Computed values

[HSE06] monoclinic CdIn2S2Se2 (space group C2, No. 5): calculated VBM–CBM gap = 2.15 eV [measured: CdIn2S2Se2 (phase not stated): band gap = 1.95 eV (298 K)]
[LDA] Föppl-structure lithium peroxide: calculated VBM–CBM gap = 2.19 eV [measured: optical gap = 3.0 eV (powder, 295 K, UV/Vis diffuse reflectance)]